Calculated properties

According to GGA-PBEsol, BiNSe2U2 (P-4m2, tetragonal) has a ΔHf of -0.28 eV atom⁻¹. At the HSEsol level, Ca2Zn4AlSi3 (C222) shows an average volume per atom of 17.9 Å³ per atom. According to r²SCAN, AgAlO8Se2 (C2/m, monoclinic) (at p = 2 GPa) has an electron effective mass m* of 0.46 m0. At the HSE06 level, CaHfO5Si (C2/c, monoclinic) shows a calculated bandgap of 6.73 eV. At the HSE12s level, Nb2MoRu (P4/mmm) (remark: doubtful) shows a Fermi velocity averaged over the Fermi surface of 5.653 10⁵ m/s. At the r2SCAN+SOC level, BiCdPSr2 (P21/m, monoclinic) (in the unit cell of Sr2ZnPBi) shows a calculated Eg^dir of 0.482 eV. At the r²SCAN level, O4TaY (Cmc21, orthorhombic) (-3% [001] uniaxial strain) shows an average volume per atom of 12.9 Å³ per atom. When unstrained O4TaY (P2/c) is measured, the volume is 12.25 Å³/atom (diffraction). At the vdW-DF2 level, Cs2H5In (P4/mmm, tetragonal) (remark: without LO-TO splitting) shows a highest-frequency Γ mode without LO–TO splitting of 1251 cm⁻¹. According to MN15, Cs2PbSe6Sn (P1, triclinic) has a calculated bandgap of 2.46 eV. According to BEEF-vdW, AuGe2Sr (Cmcm, orthorhombic) (under biaxial strain of +1% in the (001) plane) has a mean density of states in a window of roughly ±0.2 eV centred on EF of 0.369 states/eV per atom. According to GGA-PBEsol, ordered PbHgSe0.5Te1.5 (P-4m2, tetragonal) has an average volume per atom of 38.2 Å³ per atom. According to PET-MAD-S 1.6 (machine-learned potential), AsGa5N3P (Imm2, orthorhombic) has an isotropic shear modulus μ (Hill approximation) of 65.59 GPa, a Hill-averaged Young's modulus of 168.2 GPa, a Poisson's ratio from the Hill-averaged bulk and shear moduli of 0.282, a Vickers hardness HV from an empirical formula of 9.904 GPa, a polycrystalline longitudinal elastic wave velocity vl of 6.234 km/s and a speed of sound (shear waves, polycrystal) of 3.436 km/s. At the MACE-MPA-0 (machine-learned potential) level, O2Sc (P42/mnm, tetragonal) shows a relative total energy (C2/m phase taken as zero) of 286.2 meV atom⁻¹. At the MS2 level, Ag3In (I4/mmm, tetragonal) shows a mean density of states in a window of roughly ±0.2 eV centred on EF of 0.290 states/eV per atom and a Fermi velocity averaged over the Fermi surface of 12.87 10⁵ m/s. According to AM05, Rb3KSr2Pb2 (Pm) has an average volume per atom of 50.5 Å³ per atom. According to GGA-PBEsol, Co5In2Ni (R3m, rhombohedral) (under biaxial strain of +1% in the (10-10) plane) has a magnetic moment of 1.05 Bohr magnetons per atom. According to TM, NiO (R-3m, rhombohedral) has a magnetic moment of 0.00 Bohr magnetons per atom. At the SOGGA11 level, Nb2MoIr (Fm-3m) shows an average volume per atom of 16.2 Å³ per atom. At the HSE06 level, In5NiY3 (P-62m, hexagonal) shows a calculated bandgap of 0.00 eV. At the GW (G₀W₀@HSE06) level, KSbI4 (C2/m) (-0.75% biaxial strain in the (100) plane) shows a calculated Eg^dir of 3.014 eV. According to SevenNet-0 (machine-learned potential), ordered Ba0.5Sr0.5TeO4 (P-3m1, trigonal) (remark: without LO-TO splitting) has a highest-frequency Γ mode without LO–TO splitting of 801 cm⁻¹. At the r²SCAN level, Co3Zn2B2 (Cmmm) (spins ferromagnetic) shows a mean density of states in a window of roughly ±0.4 eV centred on EF of 0.388 states/eV per atom, a degree of spin polarisation around EF of -19.92 % and a largest local spin magnetic moment μ_spin of 1.586 μ_B. According to r2SCAN+D3(BJ), CF3I (Cmce, orthorhombic) (at p = 1.5 GPa) has a calculated bandgap of 3.57 eV. At the SevenNet-0 (machine-learned potential) level, CsO4Rb2Re (I-4, tetragonal) shows an average volume per atom of 23.4 Å³ per atom. According to LC-ωPBE, PrTeCl (P4/nmm) has a largest local spin magnetic moment μ_spin of 1.895 μ_B. At the GGA-PBEsol level, FePdB2 (Imma) (spins alternating (100) planes) shows a ρ_calc of 8.572 g cm⁻³ and an average distance from each atom to its closest neighbor of 1.989 angstrom. At the GGA-PBEsol level, As2CeK3S8 (P21/c, monoclinic) (in the unit cell of K3CeP2S8) shows a largest local spin magnetic moment μ_spin of 0.794 μ_B. At the rev-vdW-DF2 level, In4TeSeS2 (P1) shows a ΔHf of -0.48 eV atom⁻¹. According to SOGGA, Ba2GeS3 (C2/c, monoclinic) (in the unit cell of Sr2GeS3) has an optical transition energy (median) of 4.527 eV. According to HSE06, PW (I41md, tetragonal) has a calculated bandgap of 0.00 eV. Experiment gives PW (B31, Pnma) a band gap of 0 eV (a metal, no gap). At the GGA-PBEsol level, LaRuMnSi2 (I-4m2) shows an elastic tensor component C13 of 97.31 GPa, an elastic tensor component C33 of 173.1 GPa, an elastic tensor component C44 of 91.61 GPa, a largest local spin magnetic moment μ_spin of 2.519 μ_B, an E_MAE (easy axis > 0) of 0.258 meV atom⁻¹ and a uniaxial magnetocrystalline anisotropy constant Ku (positive for easy axis) of 2.429 MJ/m³. At the PBEsol+SOC level, SrCuTeO6 (P-31c) (remark: doubtful: it includes the strain energy of another functional's geometry) shows an energy difference ΔE with respect to the P312 ordered configuration of 2.413 meV atom⁻¹.